First-principles data

Calculations on La3As2 [C2/m] with PBEsol yield a density of states within about 0.4 eV of the Fermi level of 0.884 states/eV per atom and a highest zone-centre vibration of the computed cell of 177.3 cm⁻¹.

Calculations on LaGe [P21/m] with BEEF-vdW yield a density of states within about 0.4 eV of the Fermi level of 0.840 states/eV per atom.

Calculations on VMoPt4 [Pmmm] with PBEsol+SOC yield a density of states within about 0.4 eV of the Fermi level of 0.692 states/eV per atom.

Calculations on HfNb2Ti3N6 [P312] (on the lattice of HfNb2Mo3N6) with WC yield a density of states within about 0.4 eV of the Fermi level of 0.504 states/eV per atom.

In the lab, unstrained CrAu4 (Au4X structure, I4/m) shows an ordered moment of 3.2 μB (for Cr, literature magnetic measurement). Calculations on CrAu4 [C2/m] (+4.5% biaxial strain in the (001) plane) with MS-PBEl yield a density of states within about 0.4 eV of the Fermi level of 0.449 states/eV per atom, a largest spin moment on one atom of 3.758 μB, an energy relative to the unstrained cell of 31.48 meV/atom and a mean in-plane stress, positive in tension of 5.763 GPa.

Calculations on Sc3GeC [Pm-3m] with TPSS yield a density of states within about 0.4 eV of the Fermi level of 0.450 states/eV per atom.

Calculations on In2Al4N3As3 [P3m1] with r2SCAN yield a density of states within about 0.4 eV of the Fermi level of 0.062 states/eV per atom.

Calculations on Mg2Pt2Ga [C2/m] with PBEsol yield a density of states within about 0.4 eV of the Fermi level of 0.320 states/eV per atom.

With r2SCAN, we obtain for Ir2AgAuSn8 [I4/mmm] (+2.25% shear strain between [001] and [100]) a density of states within about 0.4 eV of the Fermi level of 0.396 states/eV per atom, an energy relative to the unstrained cell of 0.846 meV/atom and a shear stress of 0.523 GPa.

Calculations on Zr2Co2Zn [C2/m] with AM05 yield a density of states within about 0.4 eV of the Fermi level of 0.917 states/eV per atom.

With M11-L, we obtain for hexagonal TiB2 a density of states within about 0.4 eV of the Fermi level of 0.149 states/eV per atom.

With LDA, we obtain for FeIr2 [P-3m1] a density of states within about 0.4 eV of the Fermi level of 1.190 states/eV per atom, a spin polarisation near the Fermi level of 1.38 % and a largest spin moment on one atom of 2.201 μB.

With OFR2, we obtain for Ge3TaC [Pm-3m] a density of states within about 0.4 eV of the Fermi level of 0.749 states/eV per atom.

With vdW-DF3-opt2, we obtain for Pt4AlGa3 [Im-3m] a density of states within about 0.4 eV of the Fermi level of 0.417 states/eV per atom and a highest zone-centre vibration of the computed cell of 225.1 cm⁻¹.

With PBEsol+SOC, we obtain for ScZn2 [Imma] (on the lattice of TmZn2) a density of states within about 0.4 eV of the Fermi level of 0.754 states/eV per atom.

With r2SCAN, we obtain for Ni2InF8 [C2/m] (remark: not the ground state) a density of states within about 0.4 eV of the Fermi level of 0.289 states/eV per atom, a spin polarisation near the Fermi level of -89.90 % and a largest spin moment on one atom of 2.012 μB.